[DFT-PBEsol] rhombohedral NaYS2 (sodium yttrium sulfide) [R-3m]: atomic volume = 22.1 Å3/atom [measured: volume 22.49 Å³/atom (302 K, diffraction)]